Simulation summary

We ran HSE on Cs6Cr7Te10 [Amm2] and found that its calculated band gap is 1.8 eV.
We ran r²SCAN on orthorhombic Hf2 Os2 Pd1 Pt1 Sb4 Zr2 [Pmm2, No. 25] and found that its calculated band gap is 0.9 eV.
When YHf3N5 [Cmcm] is calculated with HSE, the calculated band gap is 1.1 eV.
We ran r²SCAN on tetragonal Y<sub>2</sub>ScAlO (yttrium scandium aluminum oxide) [P4/mmm, No. 123] and found that its calculated band gap is 0.0 eV.
When ZrW2O8 [C2/c] is calculated with HSE, the calculated band gap is 5.1 eV. In experiments on ZrW2O8 (P213), the band gap is 4.0 eV.
We ran HSE on ScIn3Ti2Se10 [C2/m] and found that its calculated band gap is 1.2 eV.
We ran HSE on Zn3CoS4 [I-42m] and found that its calculated band gap is 3.2 eV.
We ran HSE on triclinic Al2 Cs5 Cu1 Ni2 O10 [P1, No. 1] and found that its calculated band gap is 3.1 eV.
When monoclinic Ge1 Hg1 K2 Te6 Zn2 [C2/c, No. 15] is calculated with HSE, the calculated band gap is 0.9 eV.
We ran HSE on monoclinic O6 Te2 Ti1 [P2<sub>1</sub>/c, No. 14] and found that its calculated band gap is 4.5 eV.
When monoclinic AgBi<sub>5</sub>S<sub>8</sub> (silver bismuth sulfide) [C2/m, No. 12] is calculated with r²SCAN, the calculated band gap is 0.5 eV.
We ran HSE on trigonal InAl<sub>3</sub>Sb<sub>4</sub> (indium aluminum antimonide) [P3m1, No. 156] and found that its calculated band gap is 1.2 eV.
We ran r²SCAN on orthorhombic N4 P2 Pb1 [Ama2, No. 40] and found that its calculated band gap is 2.7 eV.
We ran HSE on ZnBe2S3 [Fdd2] and found that its calculated band gap is 4.1 eV.
When monoclinic Mg<sub>2</sub>HgZnSb<sub>4</sub> (magnesium mercury zinc antimonide) [P2<sub>1</sub>, No. 4] is calculated with r²SCAN, the calculated band gap is 0.2 eV.
When monoclinic Cu<sub>2</sub>CdP<sub>8</sub> (copper cadmium phosphide) [P2<sub>1</sub>/c, No. 14] is calculated with r²SCAN+rVV10, the calculated band gap is 0.8 eV.
We ran DD-r²SCANH with spin-orbit coupling on SrCdO2 [#156] and found that its calculated band gap is 3.5 eV.
When tetragonal Ag1 Cd1 Mg4 Pt1 Rh1 [P4/mmm, No. 123] is calculated with r²SCAN, the calculated band gap is 0.0 eV.
When BeAlB [F-43m] is calculated with r²SCAN+rVV10, the calculated band gap is 0.0 eV.
When monoclinic Ag4 As1 P1 Se6 [Cm, No. 8] is calculated with TASK, the calculated band gap is 1.4 eV.
When tetragonal Be1 N4 Si2 Zn1 [I-4, No. 82] is calculated with HSE, the calculated band gap is 4.8 eV.
We ran HSE on cubic LiYFeH<sub>6</sub> (lithium yttrium iron hydride) [F-43m, No. 216] and found that its calculated band gap is 4.0 eV.
We ran HSE on orthorhombic SrScRhO<sub>4</sub> (strontium scandium rhodium oxide) [Pnma, No. 62] and found that its calculated band gap is 3.1 eV.
We ran vdW-DF3-opt2 on rhombohedral Pt3 Se3 Te1 [R3m, No. 160] and found that its calculated band gap is 0.0 eV.
We ran HSE on rhombohedral GaAl<sub>3</sub>As<sub>4</sub> (gallium aluminum arsenide) [R3m, No. 160] and found that its calculated band gap is 2.0 eV. In experiments on Ga0.25Al0.75As (alloy, F-43m), the band gap is 2.0 eV (300 K, indirect, Schottky barrier photoresponse).
We ran HSE06 with spin-orbit coupling on BiMgO3 [R3] and found that its calculated band gap is 2.0 eV.
When monoclinic B4 F4 H16 P4 [P2<sub>1</sub>/m, No. 11] is calculated with HSE, the calculated band gap is 6.8 eV.
We ran HSE on Si4B12O13 [P-3m1] and found that its calculated band gap is 2.8 eV.
When ScGeSe3 [R-3] is calculated with HSE, the calculated band gap is 1.9 eV.
When AgBe3AlTe5 [#1] is calculated with DD-RSH-CAM with spin-orbit coupling, the calculated band gap is 2.6 eV.
We ran r²SCANh on orthorhombic Al1 C4 Li1 N8 Sr2 [Pban, No. 50] and found that its calculated band gap is 5.2 eV.
We ran G0W0 with spin-orbit coupling on orthorhombic C4 Ge1 Si3 [Pmc2<sub>1</sub>, No. 26] and found that its calculated band gap is 3.4 eV.